Formula & Symmetry & System & Theory & Remark & Calculated band-gap energy [eV] & lab value \\
\hline
trigonal BaGe$_2$ (barium digermanide) & P$\bar{3}$m1 & - & HSE06 hybrid DFT & - & 0.00 & BaGe2 (orthorhombic, Pnma): band gap = 1.0 eV \\
ilmenite-type zinc metastannate & R$\bar{3}$ & - & DFT (PBEsol) & - & 1.39 & optical gap = 3.7 eV (at an unstated temperature, by optical absorption) \\
HoIn2O4Cl & P4/mmm & on the lattice of HoBi2O4Cl & HSE06 hybrid DFT & doubtful & 1.62 & - \\
1T-palladium diselenide & P$\bar{3}$m1 & +3.6% [0001]/[1$\bar{1}$00] shear strain & HSE06 hybrid DFT & - & 0.00 & unstrained PdSe2 (distorted pyrite-type orthorhombic, Pbca): band gap = 0.4 eV \\
cubic Ag$_3$HfNaTe$_4$ & P$\bar{4}$3m & +0.8% [001] uniaxial strain & PBEsol0 & - & 2.95 & - \\
GeSi5 & C222 & +1.5% biaxial strain in the (001) plane & evGW0@r²SCAN & - & 0.87 & - \\
high-pressure clinoenstatite (MgSiO3) & C2/c & -1% biaxial strain in the (100) plane & HSE06 hybrid DFT & - & 6.67 & unstrained MgSiO3 (enstatite, Pbca): band gap = 8.8 eV (300 K, normal-incidence specular reflectance) \\
rhombohedral AgCS$_3$ & R$\bar{3}$c & - & r²SCAN+rVV10 & - & 0.00 & - \\
tetragonal AsNi$_6$Ti & P4/mmm & - & SG4 & - & 0.00 & - \\
tetragonal HfNi$_2$Si$_2$ & I4/mmm & - & HSE06 hybrid DFT & - & 0.00 & - \\
tetragonal AlBaIn$_2$Mn & P4/mmm & - & rMS-RPBEl & - & 0.00 & - \\
cubic Hf$_3$Pt & Pm$\bar{3}$n & constrained to the Ti$_3$Pt lattice & LAK & - & 0.00 & - \\
VWMoPd & P4mm & P4mm order with 29% unlike pairs & HISS & - & 0.00 & - \\
orthorhombic HfNb$_4$Ta$_3$ & Cmmm & - & MS-PBEl & - & 0.00 & - \\
monoclinic CuGaY & C2/m & - & HSE12s+SOC & - & 0.00 & - \\
y-yttrium pyrosilicate & - & under biaxial strain of +1% in the (001) plane & HSE06 hybrid DFT & - & 7.03 & - \\